* ordered HgS<sub>0.8</sub>Se<sub>0.2</sub> [I-4m2]: Stillinger-Weber (force field) V/N 26 Å^3/atom
* Ag<sub>2</sub>PtO<sub>2</sub> [R-3m]: PBE (remark: doubtful) theoretical density 9.190 g/cc, unit cell dimension c 28.94 Å
* Pb<sub>3</sub>Zr<sub>2</sub>SnO<sub>9</sub> [Pm]: HSE06 calculated smallest direct gap 4.147 eV
* pyrite-type SiP<sub>2</sub>: PBE+D3(BJ) DOS within ~0.4 eV of E<sub>F</sub> 0.118 states/eV per atom
* PbZn<sub>3</sub>S<sub>4</sub> [P3m1]: r²SCAN average electronic part of the relative permittivity 6.231, static refractive index n(0) averaged over directions 2.496
* Co<sub>2</sub>CrFe<sub>3</sub>O<sub>8</sub> [R-3m]: PBE DOS within ~0.4 eV of E<sub>F</sub> 0.731 states/eV per atom, spin polarization near the Fermi level -7.14 %, maximum spin magnetic moment on a single atom 3.492 μB
* L12 FePt<sub>3</sub> [Pm-3m]: PBE (remark: not the ground state) theoretical density 17.84 g/cc, mean NN distance 2.763 Å, lattice parameter along the a axis 3.908 Å, avg. NN distance at the Pt site (12 neighbors) 2.763 Å [measured: density = 18.42 g/cm³ (isoferroplatinum, calculated from X-ray cell), a = 3.866 Å (X-ray powder diffraction)]
* ScGe<sub>2</sub>SbTe<sub>5</sub> [P3m1]: LDA (remark: doubtful: it includes the strain energy of another functional's geometry) heat of formation -0.4 eV/atom